Task: estimate the r2SCAN result for a vanadium-on-tungsten substitution in WMoO6 (#99) (1 in 4).
Answer: unit-cell edge length a 5.265 angstrom, length of lattice vector c 4.042 angstrom, mean dopant-site bond length (CN = 5) 1.821 angstrom and change in average atomic volume -0.443 %

Task: estimate the PBEsol result for Zn substituting for Fe in FeCo3Ga2 (P4/mmm) (1 in 4).
Answer: unit-cell edge length a 2.846 angstrom, length of lattice vector c 8.391 angstrom, mean dopant-site bond length (CN = 8) 2.456 angstrom and change in average atomic volume -0.122 %

Task: estimate the PBEsol result for Al8Ga3La3 (#71).
Answer: unit-cell edge length a 4.433 angstrom, b 10.12 angstrom and length of lattice vector c 12.81 angstrom

Q: What does r2SCAN give for the Zn_Ga defect (site 2 of 4) in Ga4InP5 (#160) (8.33% Zn)?
A: The unit-cell edge length a is 3.915 angstrom, the length of lattice vector c is 47.92 angstrom, the mean dopant-site bond length (CN = 4) is 2.369 angstrom and the change in average atomic volume is -0.383 %.

Q: What does r2SCAN+D3(BJ) give for the Ga_Si defect in silicon monotelluride (#36) (1 in 24)?
A: The unit-cell edge length a is 3.849 angstrom, the b is 14.85 angstrom, the length of lattice vector c is 4.052 angstrom, the mean dopant-site bond length (CN = 4) is 2.512 angstrom and the change in average atomic volume is 1.114 %.

Task: estimate the r2SCAN result for the Sb_Si defect in SiN2 (#205) (1 in 8).
Answer: unit-cell edge length a 4.551 angstrom, mean dopant-site bond length (CN = 6) 2.145 angstrom and change in average atomic volume 7.600 %

Q: What does r2SCAN give for the Zn_Al defect (next to 6 Al, 2 Cu and 4 Mo) in Al10CuNiMo4 (#47) (1 in 20)?
A: The unit-cell edge length a is 3.742 angstrom, the b is 7.474 angstrom, the length of lattice vector c is 8.242 angstrom, the mean dopant-site bond length (CN = 12) is 2.728 angstrom and the change in average atomic volume is -0.055 %.

Task: estimate the r2SCAN result for WTa6C7 (#12).
Answer: unit-cell edge length a 9.952 angstrom, b 4.441 angstrom and length of lattice vector c 7.039 angstrom

Q: What does r2SCAN give for A-lanthana?
A: The unit-cell edge length a is 3.935 angstrom and the length of lattice vector c is 6.126 angstrom.
In experiments on La2O3 (P-3m1), a = 3.93, c = 6.11 Å (La2O3 type (D5_2)).

Task: estimate the PBEsol result for the Pt_Ni defect (next to 4 Fe, 4 Mn and 4 Ni) in Ni2Pd3Fe3Mn2 (#99) (25% Pt) (remark: not the ground state).
Answer: unit-cell edge length a 2.689 angstrom, length of lattice vector c 17.89 angstrom, mean dopant-site bond length (CN = 12) 2.624 angstrom and change in average atomic volume 2.117 %

Task: estimate the r2SCAN result for the Sc_Y defect (site 2 of 2) in Y3GeTe2 (#12) (1 in 18).
Answer: unit-cell edge length a 7.417 angstrom, b 12.84 angstrom, length of lattice vector c 7.499 angstrom, mean dopant-site bond length (CN = 6) 2.996 angstrom and change in average atomic volume -0.693 %

Q: What does r2SCAN give for Cd6S5Se (R3)?
A: The unit-cell edge length a is 7.262 angstrom and the length of lattice vector c is 20.45 angstrom.

Q: What does r2SCAN give for Mo5W6Nb (#71)?
A: The unit-cell edge length a is 4.478 angstrom, the b is 6.341 angstrom, the length of lattice vector c is 13.47 angstrom, the crystallographic density Dx is 14.55 g/cm3, the ⟨dNN⟩ is 2.730 angstrom and the smallest interatomic separation is 2.721 angstrom.

Q: What does PBEsol give for a (100) thin film of WTa2B2 (about 12 Å thick (on the ordered crystal's own axes))?
A: The unit-cell edge length a is 3.260 angstrom, the b is 6.070 angstrom, the ⟨dNN⟩ is 2.174 angstrom and the geometric thickness (center to center of the outermost atoms) is 10.94 angstrom.

Q: What does r2SCAN give for InAu5 (#155)?
A: The unit-cell edge length a is 5.031 angstrom and the length of lattice vector c is 14.91 angstrom.

Task: estimate the PBEsol result for the Br_O defect (6-fold site) in Cu2SrO3 (#59) (1 in 24).
Answer: unit-cell edge length a 3.964 angstrom, b 11.55 angstrom, length of lattice vector c 3.549 angstrom, mean dopant-site bond length (CN = 2) 2.241 angstrom and change in average atomic volume 4.080 %

Task: estimate the PBEsol result for the Ca_Ba defect (site 2 of 2) in NbBiBa2O6 (#15) (1 in 8).
Answer: unit-cell edge length a 8.419 angstrom, b 8.586 angstrom, length of lattice vector c 8.489 angstrom, mean dopant-site bond length (CN = 8) 2.742 angstrom and change in average atomic volume -0.869 %

Q: What does r2SCAN give for Au3CsS2 (#164)?
A: The unit-cell edge length a is 6.312 angstrom and the length of lattice vector c is 5.224 angstrom.
Experimentally, it has a = 6.192 Å (single crystal, single-crystal diffraction).

Q: What does r2SCAN give for the Si_Al defect in AlB2N3 (#186) (12.5% Si)?
A: The unit-cell edge length a is 2.732 angstrom, the length of lattice vector c is 13.63 angstrom, the mean dopant-site bond length (CN = 4) is 1.751 angstrom and the change in average atomic volume is -0.787 %.

Q: What does r2SCAN give for Co2La2Si (#166)?
A: The unit-cell edge length a is 3.934 angstrom and the length of lattice vector c is 26.16 angstrom.

Q: What does r2SCAN give for K2Pd2CoS4 (Fmmm)?
A: The unit-cell edge length a is 6.257 angstrom, the b is 9.994 angstrom, the length of lattice vector c is 13.18 angstrom, the crystallographic density Dx is 3.855 g/cm3, the ⟨dNN⟩ is 2.507 angstrom and the smallest interatomic separation is 2.214 angstrom.

Task: estimate the r2SCAN result for the Cr_Cu defect (4-fold site) in Cu3Ba2O5 (#12) (1 in 15).
Answer: unit-cell edge length a 5.496 angstrom, b 18.42 angstrom, length of lattice vector c 3.789 angstrom, mean dopant-site bond length (CN = 4) 1.897 angstrom and change in average atomic volume 0.707 %

Task: estimate the r2SCAN result for CuBaPS4 (#82).
Answer: unit-cell edge length a 6.803 angstrom and length of lattice vector c 7.947 angstrom

Task: estimate the r2SCAN result for the N_C defect (next to 5 Hf and 1 Mo) in MoHf3C4 (#2) (1 in 16).
Answer: unit-cell edge length a 3.217 angstrom, b 5.575 angstrom, length of lattice vector c 5.583 angstrom, mean dopant-site bond length (CN = 6) 2.306 angstrom and change in average atomic volume -0.221 %